First-principles data

When PtMn (P4/mmm) is measured, the band gap is 0 eV (metallic, no gap). PtMn (P4/mmm) was studied in PBEsol+SOC, where its calculated bandgap equals 0.0 eV. Cs4Ca2Cl4IBr3 (Amm2) (-0.5% uniaxial strain along [010]) was studied in MGGAC, where its calculated bandgap equals 5.9 eV.